InGa2PAs2 (space group #156), uniaxially strained by +3% along [11-20], zero transverse strain by PBE -> energy relative to the unstrained structure 6.954 meV atom⁻¹, uniaxial stress σ (positive in tension) 2.967 GPa
lithium manganese silicate (space group #42), under biaxial strain of -1% in the (100) plane by MACE-MPA-0 (machine-learned potential) -> cell volume per atom 11 A^3/atom; vs experiment: unstrained Li2MnSiO4 (Pmn21): volume 10.52 Å³/atom (295 K, diffraction)
Li7BiO6 (space group R3) by PBEsol -> E_form -1.7 eV per atom
WMoO6 (space group #4) by optB88-vdW (remark: doubtful: it includes the strain energy of another functional's geometry) -> E_form -2.3 eV per atom